Calculated properties

formula & symmetry & case & functional & remark & calculated VBM–CBM gap [eV] & measured \\
\hline
SnSi5 & P3m1 & - & GGA-PBE & doubtful: the gap is so narrow that the bands may be crossed or inverted & 0.09 & - \\
rhombohedral NaInF$_{4}$ & R$\bar{3}$m & (11$\bar{2}$0) surface, 7.8 Å film & GGA-PBE & - & 4.09 & - \\
tetragonal Sn$_{2}$Pb$_{2}$SeS$_{3}$ & P4/mmm & - & DFT-LDA & - & 0.00 & - \\
BiSb3Te6 & Cm & (010) surface, 8.5 Å film & GGA-PBEsol & doubtful & 0.46 & bulk BiSb3Te6 (alloy, R-3m): band gap = 0.17 eV (FTIR absorption edge) \\
Sn2SiGeO8 & Pm & - & GW (G₀W₀@PBE) & - & 2.85 & - \\
InGaAs2 & Pmn21 & - & r2SCAN meta-GGA & - & 0.29 & Ga0.5In0.5As (alloy): band gap = 0.8 eV (polycrystal, 100 K, direct, n = 5e16 to 2.5e18 cm-3, photoconductivity) \\
rhombohedral ScInAl$_{2}$O$_{6}$ & R3 & - & HSEsol & - & 5.17 & - \\
GeSiO4 & C2221 & (110) surface, 10.0 Å film & HSE06@PBE & - & 5.67 & - \\
orthorhombic ScCoSi & Pnma & (0 1 0) surface, 5.9 Å film & GGA-PBEsol & - & 0.00 & - \\
orthorhombic K$_{3}$Cl$_{2}$Br & Immm & (0 0 1) surface, 20.7 Å film & PBE+D3(BJ) & - & 4.55 & - \\
trigonal Ca$_{2}$PbF$_{6}$ & P$\bar{3}$m1 & (10$\bar{1}$0) surface, 7.0 Å film & PBE0@PBE & - & 6.82 & - \\
Na3As-type Na$_{3}$Sb & - & (0001) surface, 9.5 Å film & r2SCAN meta-GGA & - & 1.07 & bulk Na3Sb (α, P63/mmc): band gap = 1.1 eV \\
ZrTiHf$_{4}$S$_{12}$ & - & sheet & DFT-LDA & - & 0.69 & - \\
WZ InP & - & (10$\bar{1}$0) surface, 14.6 Å film & revPBE & - & 0.92 & InP (P63mc): band gap = 1.42 eV (nanostructure, 300 K, photoluminescence) \\
r-BN & R3m & sheet, 2 layers & HSE06@PBE & - & 5.72 & BN (R3m): optical gap = 6.15 eV (film, 1 layer, 4 K, deep-UV reflectance contrast) \\
Mg2Zn3Te5 & R3m & (010) surface, 6.6 Å film & HSE06+D3(BJ)-ATM & - & 2.72 & - \\
β-Ge3N4 & P63/m & (0001) surface, 6.2 Å film & HSE06@PBE & - & 2.30 & - \\
Mn3AlC & Pm-3m & - & AM05 & - & 0.00 & - \\
monoclinic Ge$_{2}$STe & Cm & (0 1 0) surface, 13.9 Å film & HSE03 & doubtful: the k-points may have missed a band edge, or a crossing of bands & 0.91 & - \\
AuCu2Sn & Cmcm & (001) surface, 4.4 Å film & GGA-PBEsol & - & 0.00 & - \\
orthorhombic Lu$_{2}$YN$_{3}$ & Immm & (0 1 0) surface, 7.2 Å film & HSE06 hybrid DFT & - & 1.24 & - \\
α-GeSe & Pnma & sheet, 1 layer & HSE06@PBE & - & 1.59 & GeSe (Pnma): band gap = 1.26 eV (nanostructure, 4 layers, diffuse reflectance) \\
Sr4HfZrO8 & P2/m & - & HSE06@PBE & - & 5.16 & - \\
MgCdSTe & P3m1 & (11-20) surface, 6.5 Å film & HSE06@PBE & - & 2.85 & - \\
tetragonal ScHfRu$_{2}$ & P4/mmm & - & GGA-PBE & - & 0.00 & - \\
orthorhombic ZrTaSiGe & Pmmm & - & GGA-PBE & - & 0.00 & - \\
orthorhombic HfVSi$_{4}$ & Amm2 & (0 1 0) surface, 8.9 Å film & r2SCAN meta-GGA & - & 0.00 & - \\
rhombohedral Al$_{2}$SeS & R3m & sheet, 1 layer & HSE06@PBE & - & 2.86 & - \\
Al2NP & R3m & (11-20) surface, 6.9 Å film & GGA-PBE & - & 1.38 & - \\
rhombohedral B$_{2}$NP & R3m & (11$\bar{2}$0) surface, 7.3 Å film & GGA-PBE & - & 0.22 & - \\
Bi2Te2S & R3m & sheet, 2 layers & HSE06@PBE & - & 0.94 & bulk Bi2Te2S (R-3m): band gap = 0.22 eV (polycrystal, from the Seebeck coefficient against temperature) \\
K2Na3Cl5 & I4/mmm & - & GGA-PBEsol & - & 4.82 & - \\